Crystal; Space group; Case; observed; Method; Remark; Result
SnSSe; R3m; -; SnSSe (alloy, P-3m1): band gap = 1.59 eV (nanostructure, diffuse reflectance); GW (G0W0@r²SCAN); -; "calculated widest gap in the density of states around EF 1.432 eV; calculated gap between the highest occupied and lowest unoccupied levels 1.432 eV"
Ca3Al2Ge4; C2/m; -; -; MS-B86bl; doubtful: it includes the strain energy of another functional's geometry; formation energy -0.48 eV/atom
In3P2O8; I-43d; silicon-on-phosphorus substitution (Si_P), 1 in 8; -; LDA; doubtful: it includes the strain energy of another functional's geometry; ΔE_sub 0.44 eV
intermetallic Au2Zn2In; I4/mmm; -; -; optB88-vdW; -; calculated bandgap 0.00 eV